DFT results

crystal, symmetry, functional, volume per atom [A^3/atom], measured
MgHg3S2O2, "P3m1, no. 156", PBE, 20.9, -
SrZn3Cu2, P6/mmm, r2SCAN, 17.2, -
Ga5AlN6, "P31m, no. 157", PBEsol, 11.2, -
hexagonal BaCoO3, -, PBEsol, 12.7, BaCoO3 (P-6m2): volume 13.11 Å³/atom (diffraction)
Cd5SSe4, Imm2, PET-OMat-S (machine-learned potential), 29.1, -
ordered W0.5Mo0.5O3, "Pmn21, no. 31", rev-vdW-DF2, 12.7, -
Ga4AlPN4, "Imm2, no. 44", SevenNet-0 (machine-learned potential), 13.3, -
HgAlInTe4, "C2, no. 5", PBEsol, 32.7, -
Sn2Ge2SSe3, "Pm, no. 6", rev-vdW-DF2, 24.7, -
Fe2MoNi2, "C2/m, no. 12", PBE, 12.2, -
Ga3SbAs2, "P3m1, no. 156", PBEsol, 24.9, -
RbGaO2, "I41/amd, no. 141", SevenNet-0+D3(BJ) (machine-learned potential), 18.5, -
ScIn3O6, "Cm, no. 8", r2SCAN, 13.0, -
argutite (GeO2), -, SevenNet-l3i5 (machine-learned potential), 9.7, volume 9.22 Å³/atom (diffraction)
Fe3Co2, "Fmmm, no. 69", PET-OMat-S (machine-learned potential), 11.4, -
Nb3MoCo2, "Fmm2, no. 42", PET-OMat-S (machine-learned potential), 15.3, -